First-principles data

1. trigonal Mo-Rh-Ir compound MoRhIr2 [No. 156], same cell size and shape as MoRhCo2: MS2 density of electronic states g(E) within roughly 0.2 eV on either side of the Fermi level 0.702 states/eV per atom, ⟨vF⟩ 5.475 10⁵ m/s
2. cubic Cu-Au-Al compound Cu2AuAl [No. 216]: PET-MAD-S 1.6 (machine-learned potential) (remark: without LO-TO splitting) highest phonon wavenumber at q = 0 (without LO–TO splitting) 253 cm⁻¹
3. Rh: PBE unit-cell parameter a 3.839 angstrom, mass per unit volume 12.08 g/cm3, mean nearest-neighbour (NN) spacing 2.714 angstrom [experiment: a = 3.803 Å (fcc), density 12.44 g/cm³ (298 K)]
4. trigonal MgCdZnO3 (magnesium cadmium zinc oxide) [No. 156], +1% equibiaxial strain in (0001): HSE06 theoretical lowest direct band-gap energy E_dir 1.323 eV
5. monoclinic Ta7WC6Si2 [No. 8], -1.6% axial strain in the [001] direction: PBEsol density of electronic states g(E) within roughly 0.4 eV on either side of the Fermi level 0.378 states/eV per atom
6. Cu2InGaO4 [P-3m1]: WC effective mass of electrons 0.47 m_e
7. cubic NbPtSi (niobium platinum silicide) [No. 216]: PBE V/N 18.2 Å³ per atom [experiment: NbPtSi (Pnma): volume 15.00 Å³/atom (diffraction)]
8. CsCl [F-43m]: HSE06@PBE theoretical lowest direct band-gap energy E_dir 5.960 eV [experiment: CsCl (Pm-3m): band gap 8.3 eV]
9. cubic Mg3CdS4 (magnesium cadmium sulfide) [No. 215], -4.5% (111) biaxial strain, out-of-plane dimension fixed: PBE0@PBE theoretical lowest direct band-gap energy E_dir 4.709 eV
10. cubic RbBr (rubidium bromide) [No. 221], +2% equibiaxial strain in (001): LDA (remark: without LO-TO splitting) highest phonon wavenumber at q = 0 (without LO–TO splitting) 81 cm⁻¹ [experiment: RbBr (Fm-3m): highest zone-centre phonon 88 cm⁻¹ (film, far-infrared transmission)]
11. monoclinic Sr2ZrRuO6 (strontium zirconium ruthenium oxide) [No. 12], -2.4% axial strain in the [001] direction: PBE total magnetic moment per atom 0.20 μB/atom
12. tetragonal BaCaHf2O6 (barium calcium hafnium oxide) [No. 123]: PBEsol (remark: doubtful) mean nearest-neighbour (NN) spacing 2.209 angstrom, unit-cell parameter c 8.213 angstrom, average distance from the Hf site to its 6 nearest neighbors 2.054 angstrom
13. Pb2Si6C7Ge [P3m1], -1.2% biaxial strain in the (0001) plane: GFN1-xTB (tight binding) V/N 14.1 Å³ per atom
14. monoclinic TaNbP2 (tantalum niobium phosphide) [No. 8], +1.6% equibiaxial strain in (010): HSE06 theoretical bandgap 0.00 eV
15. CdHgS2 [R3m], +2.4% biaxial strain in the (0001) plane: PBE ΔE vs. the undeformed cell 8.093 meV/atom, average in-plane stress (tensile positive) 2.105 GPa
16. PtReS3Se [P3m1]: LDA density of electronic states g(E) within roughly 0.2 eV on either side of the Fermi level 0.883 states/eV per atom, highest spin moment of any atom 0.000 μB
17. HfTi2CN2 [I4mm]: MACE-MPA-0 (machine-learned potential) ΔEf -1.56 eV atom⁻¹
18. orthorhombic CoNiB (cobalt nickel boride) [No. 46], -0.8% equibiaxial strain in (001): PBEsol V/N 8.3 Å³ per atom
19. NaCl-type LuN: WC theoretical bandgap 0.00 eV [experiment: band gap 1.6 eV (rock-salt)]
20. tetragonal TaAs (tantalum arsenide) [No. 109], -1.5% equibiaxial strain in (110): PBEsol lowest zone-center optical phonon frequency (negative if imaginary) 125.2 cm⁻¹
21. PbSi4C3Ge2 [R3m], at 8 GPa: LDA density of electronic states g(E) within roughly 0.2 eV on either side of the Fermi level 0.176 states/eV per atom
22. orthorhombic CsCNS [No. 62]: r²SCAN+rVV10 effective mass of electrons 0.86 m_e
23. rhombohedral MgZnSe2 (magnesium zinc selenide) [No. 160], -1.5% axial strain in the [0001] direction: PBE V/N 25.0 Å³ per atom
24. Ag2Nb8O21 [C2/m]: PBEsol V/N 11.2 Å³ per atom